Zr2Al in I4/mcm, (101) surface plane, 4.2 Å film / DFT-r2SCAN / density of states within about 0.2 eV of the Fermi level: 1.247 states/eV per atom
In3P2As in P3m1, neutral indium vacancy defect (site 4 of 6), 36-atom cell / DFT (LDA) / computed gap between filled and empty levels: 0.000 eV
CSi2 in Imm2, (100) surface plane, 9.7 Å film / Tersoff (force field) / surface energy: 1.62 J/m2
NaCl-type BaS, neutral interstitial barium, 32-atom cell, S-rich / SevenNet-0+D3(BJ) (machine-learned potential) / defect formation energy: 6.55 eV
SnGe2SiO8 in C2/m, neutral interstitial oxygen, 36-atom cell / DFT-PBE / computed widest gap near the Fermi level: 1.933 eV / computed gap between filled and empty levels: 1.933 eV
ordered Hf0.5Ti0.5O2 in I-4m2, (100) surface plane, 7.7 Å film / DFT (LDA) / electron affinity: 4.10 eV
Al2AsSb in R3m, (11-20) surface, 18.7 Å film / revTPSS / electron affinity: 4.39 eV
wakefieldite (YVO4), neutral vanadium vacancy defect, 36-atom cell / DFT-r2SCAN / mean outward shift of the defect site's first shell of neighbours: -0.450 Å / largest shift of a host atom: 1.736 Å
HgS, (110) film, about 10 Å thick, with Te for the outermost S / DFT-PBEsol / electron affinity: 4.47 eV
Sc2S2Se in I-4m2 / DFT-PBEsol / mean electron mass: 0.25 m_e
CoAuSi2 in Pmn21, Cu substituting for Au, 12.5% Cu / DFT-PBEsol / lattice constant a: 3.446 Å / lattice constant b: 5.418 Å / lattice constant c: 5.831 Å / mean distance from the doped site to its 10 nearest neighbours: 2.538 Å / change in volume per atom: -1.490 %
ZrN in P63/mmc, (10-10) surface plane, 5.5 Å film / DFT-PBE / surface energy: 1.43 J/m2
Ta2Nb2AsP3 in Pmm2, silicon-on-phosphorus substitution (next to 6 Nb), 8.33% Si / DFT-PBEsol / density of states within about 0.4 eV of the Fermi level: 0.257 states/eV per atom
Ni2GeSi in P21/m, (010) surface, 6.7 Å film / DFT-PBEsol / density of states within about 0.2 eV of the Fermi level: 0.424 states/eV per atom
Ru2GeSi in P21, (100) surface, 14.3 Å film / DFT-HSE06 / computed band gap: 0.00 eV; vs experiment: bulk RuSi0.5Ge0.5 (alloy, P213): band gap 0.2 eV (electrical transport)
SnPt2Se6 in C2/m, sheet, 1 layer / DFT-PBE / computed smallest direct gap: 1.404 eV
ScAl2InN4 in Pmmm / DFT-PBE (remark: doubtful) / hole mass (harmonic mean over directions): 0.526 m_e
In2GaAsSb2 in Imm2, (010) surface plane, 11.4 Å film / PET-MAD-S 1.6 (machine-learned potential) / surface energy: 0.34 J/m2
Te5Se in C2, (100) surface, 17.6 Å film / r2SCAN+rVV10 / electron affinity: 4.71 eV
tetragonal WSi2 in I4/mmm, (001) surface plane, 15.6 Å film / DFT-PBEsol / surface energy: 2.83 J/m2
ramsdellite MnO2 in Pnma, (001) surface plane, 7.0 Å film / DFT-PBEsol (remark: not the ground state) / mean distance to the nearest neighbour: 1.835 Å / distance between the film's outermost nuclei: 6.572 Å / shortest distance between two atoms: 1.767 Å
HfPtSe2Te2, sheet / DFT-PBE / mean distance to the nearest neighbour: 2.616 Å / mean distance from Se to its 3 nearest neighbours: 2.645 Å
MnNi2Ge2 in Cmcm, (001) surface, 5.0 Å film / DFT-PBE / mean distance to the nearest neighbour: 2.409 Å / distance between the film's outermost nuclei: 2.980 Å / shortest distance between two atoms: 2.357 Å
baddeleyite-type TiO2 in P21/c, (001) surface plane, 7.5 Å film / DFT-PBE / surface energy: 0.52 J/m2; vs experiment: TiO2 (rutile, P42/mnm): mean surface energy 2.2 J/m² (surface enthalpy)